{"formula": "WRu", "sg": "Pmma", "xc": "vdW-DF2", "formation enthalpy [eV/atom]": 0.06}
{"formula": "BaYAgSSe2", "sg": "Cmcm", "xc": "LDA", "remark": "doubtful: it includes the strain energy of another functional's geometry", "formation enthalpy [eV/atom]": -1.66}
{"formula": "Fr2KYBr6", "sg": "Fm-3m", "xc": "LDA+SOC", "formation enthalpy [eV/atom]": -2.10}
{"formula": "ZnInGaZrN4", "sg": "Pm", "xc": "PET-OMAD-S (machine-learned potential)", "formation enthalpy [eV/atom]": -0.55}
{"formula": "Na2AlGaS4", "sg": "I-4", "xc": "PET-OMat-S (machine-learned potential)", "formation enthalpy [eV/atom]": -1.10}
{"formula": "GaAlS2Se", "sg": "Cm", "xc": "PBEsol", "formation enthalpy [eV/atom]": -0.80}
{"formula": "BP", "sg": "P63/mmc", "xc": "MS2", "formation enthalpy [eV/atom]": 0.89, "measured": "BP (F-43m): formation enthalpy = -115 kJ/mol (give or take 0.024, from β-rhombohedral boron and white phosphorus, at 298 K, by fluorine combustion calorimetry)"}
{"formula": "Ca2SiGeO6", "sg": "Fm-3m", "xc": "PBEsol", "formation enthalpy [eV/atom]": -2.62}
{"formula": "KCo2P2", "sg": "I4/mmm", "xc": "HSE06", "formation enthalpy [eV/atom]": -0.37}
{"formula": "TiNb3CN3", "sg": "Pm-3m", "xc": "SevenNet-l3i5 (machine-learned potential)", "formation enthalpy [eV/atom]": -1.04}
{"formula": "AgAcPb2Se4", "sg": "I4/mmm", "xc": "SevenNet-l3i5 (machine-learned potential)", "formation enthalpy [eV/atom]": -0.89}
{"formula": "CaCoRuGe2", "sg": "I-4m2", "xc": "LDA", "formation enthalpy [eV/atom]": -0.54}
{"formula": "NbFe2", "sg": "I4/mmm", "xc": "PBEsol", "formation enthalpy [eV/atom]": -0.03, "measured": "NbFe2 (P63/mmc): formation enthalpy = -14.7 kcal/mol (298 K)"}
{"formula": "CuZnGa", "sg": "P-62m", "xc": "PET-OMat-S (machine-learned potential)", "formation enthalpy [eV/atom]": -0.02}
{"formula": "Na2PbGeTe4", "sg": "I-42m", "xc": "PET-MAD-S 1.6 (machine-learned potential)", "formation enthalpy [eV/atom]": -0.60}
{"formula": "ZrMoC2", "sg": "R3m", "xc": "SevenNet-0 (machine-learned potential)", "formation enthalpy [eV/atom]": -0.30}
{"formula": "LiCd2InTe4", "sg": "I-42m", "xc": "HSE06", "formation enthalpy [eV/atom]": -0.69}
{"formula": "HfTiZrPd", "sg": "P4mm", "xc": "SevenNet-0 (machine-learned potential)", "formation enthalpy [eV/atom]": -0.37}
{"formula": "Zn2InAl2", "sg": "I4/mmm", "xc": "MS-B86bl", "formation enthalpy [eV/atom]": 0.07}
{"formula": "K2LuInO4", "sg": "P2/m", "xc": "optB88-vdW", "formation enthalpy [eV/atom]": -2.57}
{"formula": "B4Al3Sb4As3", "sg": "R3m", "xc": "MS-B86bl", "remark": "doubtful: it includes the strain energy of another functional's geometry", "formation enthalpy [eV/atom]": 0.13}
{"formula": "paraelectric BaAl2O4", "xc": "RPA@r2SCAN", "formation enthalpy [eV/atom]": -3.39, "measured": "BaAl2O4 (hexagonal, P63): formation enthalpy = -2324.2 kJ/mol (298 K)"}
{"formula": "TaPt5", "sg": "Cmmm", "xc": "PBEsol", "formation enthalpy [eV/atom]": -0.54}
{"formula": "YWB4", "sg": "P6/mmm", "xc": "RPA@r2SCAN", "formation enthalpy [eV/atom]": -0.48}